{"compound": "Li2BaSe2 (lithium barium selenide)", "space_group": "I4/mmm, no. 139", "method": "DD-r2SCANH", "calculated smallest valence-to-conduction band gap at the same k-point [eV]": 3.080}
{"compound": "intermetallic Nb2VMn3", "space_group": "P4/mmm, no. 123", "method": "PBEsol", "density of electronic states g(E) within roughly 0.4 eV on either side of the Fermi level [states/eV per atom]": 0.552}
{"compound": "intermetallic CuAu2Zn", "space_group": "I-4m2, no. 119", "method": "MACE-MPA-0 (machine-learned potential)", "Hill shear modulus [GPa]": 14.52, "VRH Young's modulus [GPa]": 41.91, "C11 [GPa]": 133.8, "C12 [GPa]": 132.1, "C13 [GPa]": 106.6, "C33 [GPa]": 156.4}
{"compound": "intermetallic HfPdAgAl", "space_group": "F-43m, no. 216", "system": "at 20 gigapascals", "method": "GAM", "remark": "without LO-TO splitting", "highest-frequency Γ mode without LO–TO splitting [1/cm]": 297}
{"compound": "CsHI2", "space_group": "C2/c, no. 15", "method": "rVV10", "v_t (polycrystal) [km s⁻¹]": 0.815, "elastic Debye temperature θ_D [K]": 77.37}
{"compound": "Sr3PBr3", "space_group": "Pm-3m", "method": "HSE06", "electron effective mass m* [m_e]": 0.41}
{"compound": "intermetallic Mg3Ga", "space_group": "Pm-3m, no. 221", "method": "PBEsol", "bulk modulus B [GPa]": 45}
{"compound": "Sc3In3Ga2N8", "space_group": "P2/m", "system": "-1.2% biaxial strain in the (010) plane", "method": "r2SCAN", "longest Sc–neighbour distance in the first coordination sphere [angstrom]": 2.276, "(010) out-of-plane strain [%]": 0.741}
{"compound": "CGe2Si5", "space_group": "P3m1, no. 156", "system": "sheared by +1.5% between the [11-20] and [1-100] axes", "method": "rSCAN", "density of electronic states g(E) within roughly 0.2 eV on either side of the Fermi level [states/eV per atom]": 0.057}
{"compound": "intermetallic Zr4CoPd", "space_group": "I422, no. 97", "method": "LDA", "V/N [Å³ per atom]": 18}
{"compound": "ordered K0.25Na0.25Li0.5BeSb0.5P0.5", "space_group": "Cm, no. 8", "method": "PBEsol", "remark": "doubtful: the cell and its end members may not have kept one structure", "mixing enthalpy with respect to C2/m KNaLi2Be4P4 and C2/m KNaLi2Be4Sb4 [meV/atom]": 25.95}
{"compound": "ordered Ga0.6In0.4Bi", "space_group": "I-4m2, no. 119", "system": "(100) plane strained biaxially by +1.6%", "method": "PBEsol", "density of electronic states g(E) within roughly 0.2 eV on either side of the Fermi level [states/eV per atom]": 0.138, "E_strain [meV/atom]": 3.500, "average in-plane stress (tensile positive) [GPa]": 1.009}
{"compound": "4H-ZnS", "space_group": "P63mc", "system": "at 5 GPa", "method": "Stillinger-Weber (force field)", "V/N [Å³ per atom]": 19, "measured": "ZnS (4-layer polytype, P63mc) at ambient pressure: volume 19.81 Å³/atom (diffraction)"}
{"compound": "PNO", "space_group": "I2_12_12_1, no. 24", "system": "(010) plane strained biaxially by -3%", "method": "HSEsol", "calculated smallest valence-to-conduction band gap at the same k-point [eV]": 7.083}
{"compound": "LaFeF6 (lanthanum iron fluoride)", "space_group": "Fm-3m, no. 225", "system": "(110) plane strained biaxially by -1.6%", "method": "HSE06", "remark": "without LO-TO splitting", "highest-frequency Γ mode without LO–TO splitting [1/cm]": 628}
{"compound": "NaGaSiO4", "space_group": "I-4", "method": "PBEsol", "frequency of the lowest Γ-point optical mode (negative values denote imaginary frequencies) [1/cm]": 124.2}
{"compound": "PbSc2SnO6 (lead scandium tin oxide)", "space_group": "R3, no. 146", "method": "MACE-MPA-0+D3(BJ) (machine-learned potential)", "C44 [GPa]": 53.76, "Poisson's ratio ν_H in the Hill approximation": 0.327, "longitudinal wave velocity of the polycrystalline aggregate [km s⁻¹]": 5.880, "v_t (polycrystal) [km s⁻¹]": 2.984, "elastic Debye temperature θ_D [K]": 421.3}
{"compound": "HfWTi2Si4 (hafnium tungsten titanium silicide)", "space_group": "Pmm2, no. 25", "method": "optB88-vdW", "remark": "doubtful: it includes the strain energy of another functional's geometry", "E_f [eV atom⁻¹]": -0.2}
{"compound": "intermetallic VCu", "space_group": "P2_1/m, no. 11", "method": "optB88-vdW", "remark": "doubtful", "average electron speed at the Fermi level [10⁵ m/s]": 2.912}
{"compound": "intermetallic SrNiAuZn", "space_group": "R3m, no. 160", "method": "MACE-MPA-0 (machine-learned potential)", "V/N [Å³ per atom]": 22}
{"compound": "BeCu2SnTe4 (beryllium copper tin telluride)", "space_group": "I-4, no. 82", "method": "PET-OMat-S (machine-learned potential)", "frequency of the lowest Γ-point optical mode (negative values denote imaginary frequencies) [1/cm]": 55.68, "Tr(κ_L)/3 at 300 K [W/m-K]": 6.637, "basal-plane (⊥ c) lattice thermal conductivity at T = 300 K [W/m-K]": 6.914, "lattice contribution to the c-axis thermal conductivity at 300 K [W/m-K]": 6.083, "isotopically pure lattice thermal conductivity κ_pure at 300 K, averaged over x, y and z [W/m-K]": 6.787}
{"compound": "intermetallic VAu", "space_group": "P4/nmm, no. 129", "system": "at 16 gigapascals", "method": "HSE12s", "remark": "doubtful", "V/N [Å³ per atom]": 15}
{"compound": "HfSn3S3Se5", "space_group": "P3m1, no. 156", "system": "uniaxially strained by +0.5% along [11-20]", "method": "SevenNet-0+D3(BJ) (machine-learned potential)", "remark": "without LO-TO splitting", "highest-frequency Γ mode without LO–TO splitting [1/cm]": 292}
{"compound": "Cd3NCl2I", "space_group": "Pm, no. 6", "method": "rVV10", "electron effective mass m* [m_e]": 0.15}
{"compound": "PdAl2", "space_group": "P-62m", "method": "LDA", "V/N [Å³ per atom]": 15}
{"compound": "intermetallic TaMo3", "space_group": "Fm-3m, no. 225", "method": "rMS-RPBEl", "density of electronic states g(E) within roughly 0.2 eV on either side of the Fermi level [states/eV per atom]": 0.489, "average electron speed at the Fermi level [10⁵ m/s]": 7.023}
{"compound": "intermetallic CdZn4Al2", "space_group": "C2/m, no. 12", "method": "optPBE-vdW", "remark": "doubtful", "density of electronic states g(E) within roughly 0.2 eV on either side of the Fermi level [states/eV per atom]": 0.330}
{"compound": "Pt4Cd", "space_group": "R-3m", "method": "PET-OMAD-S (machine-learned potential)", "frequency of the lowest Γ-point optical mode (negative values denote imaginary frequencies) [1/cm]": 37.81}
{"compound": "CsNaHgSe2 (cesium sodium mercury selenide)", "space_group": "I-4m2, no. 119", "system": "fixed CsNaHgTe2 cell", "method": "vdW-DF-C09", "calculated energy gap [eV]": 0.6}
{"compound": "intermetallic LiAgZnIn", "space_group": "F-43m, no. 216", "method": "r2SCAN", "density of electronic states g(E) within roughly 0.2 eV on either side of the Fermi level [states/eV per atom]": 0.241, "average electron speed at the Fermi level [10⁵ m/s]": 13.09}
{"compound": "intermetallic Zr3AgZn2", "space_group": "P4/mmm, no. 123", "method": "SevenNet-l3i5 (machine-learned potential)", "V/N [Å³ per atom]": 19}
{"compound": "Ni2ZnSb (nickel zinc antimonide)", "space_group": "Fm-3m, no. 225", "method": "PBEsol", "V/N [Å³ per atom]": 13}